Computed values

formula; symmetry; system; expt.; theory; result
orthorhombic AgAuSe2Sr2Te4Y2; Amm2, #38; -; -; DFT-HSE06; E_form -1.5 eV per atom
trigonal Ge2MgSrZn2; P-3m1, #164; -; -; PBEsol+D3; calculated energy band gap 0.0 eV
hexagonal Ca2OSb2Zn2; P6_3/mmc, #194; -; -; DFT-HSE06; calculated minimum direct energy gap 1.881 eV
cubic CCo3In; Pm-3m, #221; -; -; AM05; average DOS within approximately ±0.4 eV of the Fermi level 0.875 states/eV per atom
monoclinic BrCl4IRb2Th; Cm, #8; -; -; DFT-HSE06; E_form -2.1 eV per atom
orthorhombic Ag2PdPt; F222, #22; -; -; optB86b-vdW; cell volume per atom 16 Å³ per atom
tetragonal Cu3GeS4; I-42m, #121; -; Cu3GeS4 (C2/c): volume 28.57 Å³/atom (296 K, diffraction); r²SCAN+SOC; cell volume per atom 18 Å³ per atom
monoclinic CdIn3Mg2Sc6; C2/m, #12; (100)-plane biaxial strain: +1.2%; -; AM05; average DOS within approximately ±0.4 eV of the Fermi level 0.923 states/eV per atom